Simulation summary

crystal  space group  system  method  remark  result  lab value
Zr2BN(001) surface  I41/amd  -  r²SCAN  -  E_surf 1.63 J/m²  -
Nb  Im-3m  (110) surface  r²SCAN  -  E_surf 2.21 J/m²  Nb (Im-3m): mean surface energy = 2.21 J/m² (at melting point, in vacuum, zero creep)
β-zinc pyrovanadate  C2/m  -  r²SCAN+rVV10  -  average volume per atom 11.9 A^3/atom  volume = 12.71 Å³/atom (diffraction)
calcium sulfate  P6222  -  HSE  -  theoretical electronic band gap 7.60 eV  -
Y2Zn3  Immm  -  r²SCAN+rVV10  -  ΔE_f -0.35 eV atom⁻¹  -
CuHgSe2  I-42d  (211) surface  r²SCAN+rVV10  -  E_surf 0.48 J/m²  -
YPdAu  Cmcm  -  r²SCAN  -  D_calc 10.75 g/cc; energy above the convex hull of competing phases 56 meV atom⁻¹; E_coh 4.74 eV atom⁻¹; DOS(E_F) 0.50 per eV per atom  -
rocksalt thorium monoarsenide  -  -  r²SCAN  -  average volume per atom 27.1 A^3/atom  volume = 26.62 Å³/atom (diffraction)
HfTiC  C2/m  Ca at infinite dilution  r²SCAN  -  calcium heat of solution 2.09 eV; calcium solution energy E_sol at saturation 2.09 eV; ΔV_rel(Ca) 8.2 Å^3  -
ordered In0.5Al0.5N  Pmc21  -  r²SCAN  -  shear modulus G 85 GPa; elastic modulus 220 GPa  -
BeZnSi2P4  I-4  -  r²SCAN  -  K_0 97 GPa  -
indium fluoride(01-15) surface  R-3c  -  r²SCAN  -  E_surf 0.64 J/m²  -
BiGeTe3  P-31m  -  r²SCAN+rVV10  -  D_calc 6.48 g/cc; energy above the convex hull of competing phases -26 meV atom⁻¹; E_coh 3.01 eV atom⁻¹  -
HgZn3O4  Pmn21  -  HSE  -  magnetic moment per atom 0.00 Bohr magnetons per atom  -
Sc4AgAlSi4  P4/m  (120) surface  r²SCAN  -  electron work function 3.60 eV  -
ZrTi4N  C2/c  interstitial F  r²SCAN  -  binding energy of a single interstitial F atom 3.97 eV; relaxation volume Ω_rel of an interstitial fluorine atom 4.1 Å^3; change in the cell's net magnetic moment due to a single fluorine interstitial 0.00 μB  -
cubic Ag2O  Pn-3m  -  r²SCAN  -  D_calc 7.15 g/cc; E_coh 3.01 eV atom⁻¹  density = 7.1 g/cm³ (293 to 298 K), cohesive energy = 849.32 kJ/mol (enthalpy of atomisation at 298.15 K)
Sc18In12Te36Cl  P-1  no spin  r²SCAN+rVV10  -  ΔE_f -1.04 eV atom⁻¹  -
SrCoGe2O6  C2/c  ion: Li, by: interstitial, directions: 1  HSE06 (on a learned potential's structures, which DFT didn't relax again where its forces were small, with any size correction from that potential's own relaxations, and in HSE06's lattice)  -  HSE06 migration barrier of interstitial Li along the lowest-energy path 0.69 eV  -
Ta5VC6  C2/m  compare: elements  RPBE  -  RPBE equilibrium volume 11.06 A^3/atom; energy of formation E_f at the RPBE level -0.513 eV atom⁻¹; maximum local magnetic moment (RPBE) 0.00 μB  -
Ba2MnO4(001) surface  I4/mmm  -  RPBE  -  DFT (RPBE) adsorption energy for H* -1.14 eV  -
Sr3MgAu3  C2/m  (20-1) surface  r²SCAN  on (20−1), C next to Sr, H to Au  DFT-r2SCAN energy of side-by-side CH4 dissociation products 0.65 eV  -
BaTb2NiO5  Immm  -  r²SCAN+U  4f moments left out  highest magnetic moment on any atom 1.61 μB; saturation magnetic polarisation J_s 0.00 T; energy gain of the FM state over the most stable alternative spin configuration -57 meV per magnetic atom  -
Bi2GeS4(0001) surface  R-3m  -  the study of adsorption in HSE06 (starting from r²SCAN+rVV10's structures)  at this coverage  E_ad of H using HSE06 0.98 eV  -
ZrPdSn(210) surface  Pnma  -  r²SCAN  perhaps lowered by a distortion  E_surf 1.45 J/m²  -
Ruddlesden–Popper Sr4Ti3O10  -  Mg substituting for Ti  the study of a defect (r²SCAN, along one configuration coordinate)  -  defect luminescence FWHM at 300 K 0.65 eV; Huang-Rhys factor of the defect 19.2  -
Ni27CdSi26  Pm-3m  -  r²SCAN  -  D_calc 6.74 g/cc; E_coh 4.83 eV atom⁻¹; DOS(E_F) 0.235 per eV per atom  -
CaCu4P2  P42/mnm  interstitial F  r²SCAN  -  binding energy of a single interstitial F atom 1.69 eV; relaxation volume Ω_rel of an interstitial fluorine atom 13.4 Å^3; change in the cell's net magnetic moment due to a single fluorine interstitial 0.00 μB  -
Fe3CoAl  R-3m  -  r²SCAN  -  shear modulus G 82 GPa; elastic modulus 210 GPa  -
Rh2Al  Pnma  -  HSE  -  theoretical electronic band gap 0.00 eV  -
RuIr3  I4/mmm  -  r²SCAN  -  average volume per atom 14.0 A^3/atom  -
SrMg2O3  P-3m1  -  r²SCAN  -  D_calc 4.38 g/cc; energy above the convex hull of competing phases 205 meV atom⁻¹; E_coh 5.06 eV atom⁻¹  -